First-principles data

DFT (PBEsol) gives HfTa2Nb2 (space group P-1) a length of lattice vector a of 2.900 Å, a lattice parameter b of 4.644 Å, a unit cell dimension c of 7.240 Å, a D_calc of 13.20 g/cm^3, a nearest-neighbor distance averaged over all atoms of 2.830 Å and a mean Hf–neighbor distance (14 nearest neighbors) of 3.075 Å.
r2SCAN+D3(BJ) gives monoclinic I2Br (space group C2, #5) (+2% axial strain in the [010] direction) a length of lattice vector a of 7.014 Å, a lattice parameter b of 5.679 Å, a unit cell dimension c of 12.62 Å, a D_calc of 4.528 g/cm^3, a nearest-neighbor distance averaged over all atoms of 2.760 Å and a shortest center-to-vertex distance in the Br coordination polyhedron of 2.716 Å.
DFT (r2SCAN) gives cubic barium aluminum tantalate (Ba2AlTaO6) (space group Fm-3m, #225) (at 5 gigapascals) a length of lattice vector a of 7.905 Å, a D_calc of 7.779 g/cm^3, a nearest-neighbor distance averaged over all atoms of 2.125 Å, a shortest center-to-vertex distance in the Al coordination polyhedron of 1.951 Å, a longest Al bond length in the first coordination shell of 1.951 Å and a (V − V0)/V0 of -2.598 %.
DFT (r2SCAN) gives thortveitite (scandium disilicate) (biaxial ε∥ = -1.5%, (100) plane) a length of lattice vector a of 6.576 Å, a lattice parameter b of 8.372 Å, a unit cell dimension c of 4.618 Å, a D_calc of 3.448 g/cm^3, a nearest-neighbor distance averaged over all atoms of 1.703 Å and a shortest center-to-vertex distance in the O coordination polyhedron of 1.611 Å. Measurements on Sc2Si2O7 (C2/m) find a = 6.505, b = 8.501, c = 4.68 Å (295 K, powder X-ray diffraction, on the paper's own axes). Measurements on unstrained Sc2Si2O7 (C2/m) find a density of 3.39 g/cm³.
DFT (r2SCAN) predicts that 2H-copper aluminum oxide (biaxial ε∥ = -2%, (11-20) plane) has a length of lattice vector a of 2.809 Å, a unit cell dimension c of 11.09 Å, a D_calc of 5.288 g/cm^3, a nearest-neighbor distance averaged over all atoms of 1.839 Å, a shortest center-to-vertex distance in the Cu coordination polyhedron of 1.830 Å and a longest Cu bond length in the first coordination shell of 1.830 Å. Experiment gives unstrained CuAlO2 (P63/mmc) a = 2.863, c = 11.314 Å. Experiment gives unstrained CuAlO2 (delafossite, R-3m) a density of 5.06 g/cm³.
hybrid DFT (HSE06) predicts that monoclinic HgZn2S2Se (space group Cm, #8) has a length of lattice vector a of 6.902 Å, a lattice parameter b of 3.985 Å, a unit cell dimension c of 10.24 Å, a D_calc of 5.738 g/cm^3, a nearest-neighbor distance averaged over all atoms of 2.416 Å and a mean Zn–neighbor distance (4 nearest neighbors) of 2.408 Å.
DFT (r2SCAN) gives monoclinic InGa2PAs2 (space group Cm, #8) a length of lattice vector a of 13.46 Å, a lattice parameter b of 4.044 Å, a unit cell dimension c of 5.755 Å, a D_calc of 5.096 g/cm^3, a nearest-neighbor distance averaged over all atoms of 2.433 Å and a lattice parameter β (conventional cell) of 115.2 degrees.
DFT (r2SCAN) predicts that hexagonal YCdGa (space group P63mc, #186) (at 4 gigapascals) has a length of lattice vector a of 4.536 Å, a unit cell dimension c of 7.169 Å, a D_calc of 7.046 g/cm^3, a nearest-neighbor distance averaged over all atoms of 2.786 Å and a Cd-site bond length averaged over the 3 nearest neighbours of 2.682 Å.
DFT (r2SCAN) gives rhombohedral Ga4AlP2As3 (space group R3m, #160) a length of lattice vector a of 3.948 Å, a unit cell dimension c of 48.37 Å, a D_calc of 4.521 g/cm^3 and a nearest-neighbor distance averaged over all atoms of 2.399 Å.
DFT (PBEsol) gives monoclinic Au3Zn2 (space group C2/m, #12) a length of lattice vector a of 4.623 Å, a lattice parameter b of 14.79 Å, a unit cell dimension c of 3.024 Å, a D_calc of 15.29 g/cm^3, a nearest-neighbor distance averaged over all atoms of 2.691 Å and a mean Au–neighbor distance (12 nearest neighbors) of 2.838 Å.
DFT (r2SCAN) gives tetragonal K2MgCdAs2 (space group P-4m2, #115) a length of lattice vector a of 4.545 Å, a unit cell dimension c of 7.869 Å, a D_calc of 3.726 g/cm^3 and a nearest-neighbor distance averaged over all atoms of 2.986 Å.
DFT (r2SCAN) predicts that trigonal WTi2SiC4 (space group P3m1, #156) has a length of lattice vector a of 3.241 Å, a unit cell dimension c of 10.84 Å, a D_calc of 5.987 g/cm^3 and a nearest-neighbor distance averaged over all atoms of 1.961 Å.